According to vdW-DF2, ordered Sn$_{1.5}$Si$_{1.5}$Pb$_2$ (Imm2, orthorhombic) has an electronic density of states near the Fermi level (within about 0.2 eV) of 0.202 states/eV per atom.
At the HSE level, ordered BeCd$_{0.5}$Hg$_{0.5}$Se$_2$ (I-42m, tetragonal) shows an average volume per atom of 23 Å³/atom.
As measured, Al2O3 (R-3c) at ambient pressure has a volume of 8.47 Å³/atom (diffraction). According to PET-MAD-S 1.6 (machine-learned potential), CaIrO3-type Al2O3 (Cmcm) (at 6 GPa) has an average volume per atom of 8 Å³/atom.
At the r2SCAN+SOC level, Mg$_2$HgSeTe$_2$ (C222, orthorhombic) shows an electron effective mass of 0.10 m₀.
At the r²SCAN level, Fe2Co4Pd (R3m) (remark: doubtful: it includes the strain energy of another functional's geometry) shows an E$_f$ of 0.1 eV per atom.
At the GGA-PBEsol level, calcium dicarbide (CaC$_2$) (I4/mmm, tetragonal) ((110)-plane biaxial strain: -3.6%) shows an ε$_⊥$ (normal to the (110) plane) of 1.244 %.
According to vdW-DF-cx, V2S3Se (P3m1) has a magnetic moment per atom of 0.2 Bohr magnetons per atom.
At the GGA-PBEsol level, InTlHf$_2$Sc$_4$ (P4/mmm, tetragonal) ((001)-plane biaxial strain: +0.75%) shows an average volume per atom of 22 Å³/atom.